Simulation summary

Ti2Pd2GeSi (R3m)
functional: r²SCAN
atomic volume: 16.9 Å3/atom

orthorhombic Mg₂ZnO₃ (Immm, No. 71), uniaxial strain ∥ [001]: -0.8%
functional: PBEsol
atomic volume: 9.4 Å3/atom

YFe2SiP (I4mm)
functional: r²SCAN
atomic volume: 14.1 Å3/atom

tetragonal LiZnPO₄ (I-4, No. 82)
functional: r²SCAN
atomic volume: 11.8 Å3/atom
observed: LiZnPO4 (Cc): volume = 12.02 Å³/atom (diffraction)

hexagonal SbCu (P6₃/mmc, No. 194)
functional: PBEsol
atomic volume: 18.8 Å3/atom

Ba2AgCuTe2F2 (P-4m2), at 3 GPa
functional: PBEsol
atomic volume: 21.8 Å3/atom

TiGeN2O (Cc)
functional: r²SCAN
atomic volume: 15.4 Å3/atom

orthorhombic Zr₆Cr₃Ir₂Au (Cmmm, No. 65)
functional: r²SCAN
atomic volume: 18.0 Å3/atom

hexagonal CoPt₅Cu₆ (P-62m, No. 189)
functional: MACE-MPA-0 (machine-learned potential)
atomic volume: 13.6 Å3/atom

tetragonal Ge₅Si (I-4m2, No. 119), -0.8% (001) biaxial strain
functional: HSE06
atomic volume: 22.0 Å3/atom

orthorhombic In₄NPAs₂ (Amm2, No. 38)
functional: GFN1-xTB (tight binding)
atomic volume: 24.5 Å3/atom

cubic MgCd₃O₄ (P-43m, No. 215)
functional: PET-OMAD-S (machine-learned potential)
atomic volume: 15.0 Å3/atom

tetragonal RhIr₂ (I4/mmm, No. 139)
functional: PBEsol
atomic volume: 13.9 Å3/atom

CuInSe2 (Pm), at 0.5 GPa
functional: vdW-DF2
atomic volume: 26.5 Å3/atom
observed: CuInSe2 (I-42d) at ambient pressure: volume = 24.29 Å³/atom (diffraction)

PtInSn (F-43m)
functional: PBEsol
atomic volume: 21.9 Å3/atom

rhombohedral Pb₃ZnS₂Se₂ (R3m, No. 160)
functional: LDA
atomic volume: 23.4 Å3/atom

trigonal B₂AsP (P3m1, No. 156), superlattice, 2/2 stacking
functional: PBEsol
atomic volume: 12.6 Å3/atom

monoclinic AlNbO4 (C2/m), -2% biaxial strain in the (001) plane
functional: r²SCAN
atomic volume: 11.4 Å3/atom

orthorhombic MgCuAl (Imma, No. 74), pressurized to 10 GPa
functional: r²SCAN+D3(BJ)-ATM
atomic volume: 14.1 Å3/atom

trigonal Cd₄Be₂STe₅ (P3m1, No. 156)
functional: r²SCAN
atomic volume: 29.5 Å3/atom

tetragonal In₂Ga₂AlSb₅ (I-4m2, No. 119)
functional: r²SCAN
atomic volume: 31.4 Å3/atom

LaBiO2I2 (P4mm)
functional: HSE06
atomic volume: 27.3 Å3/atom

orthorhombic ZnMg₃SeTe₃ (Pmm2, No. 25)
functional: r²SCAN+rVV10
atomic volume: 30.2 Å3/atom

tetragonal Y₄Fe₄B₃C (I4mm, No. 107)
functional: PBEsol
remark: doubtful: it relaxed to a cell whose proportions differ from the given one's by over 8%
atomic volume: 15.3 Å3/atom

orthorhombic InGaAsSb (Pmm2, No. 25), uniaxial strain ∥ [100]: -1.5%
functional: r²SCAN
atomic volume: 28.5 Å3/atom

orthorhombic Sr₂CuO₃ (Immm, No. 71)
functional: HSE06
atomic volume: 14.5 Å3/atom
observed: volume = 14.54 Å³/atom (diffraction)

monoclinic CsRbLi₂BrCl₃ (Cm, No. 8)
functional: HSE06
atomic volume: 30.1 Å3/atom

cubic ZrRhP (F-43m, No. 216)
functional: BLYP
atomic volume: 18.9 Å3/atom

cubic YPd₂Ga (Fm-3m, No. 225)
functional: PBEsol
atomic volume: 17.4 Å3/atom

LiAgTe (Cmme)
functional: PBEsol
atomic volume: 26.4 Å3/atom

orthorhombic Cs₂CdBr (Cmcm, No. 63)
functional: r²SCAN+SOC
atomic volume: 52.5 Å3/atom

rhombohedral Ga₂NP (R3m, No. 160), uniaxial strain ∥ [1-100]: -2%
functional: PET-MAD-S 1.6 (machine-learned potential)
atomic volume: 15.5 Å3/atom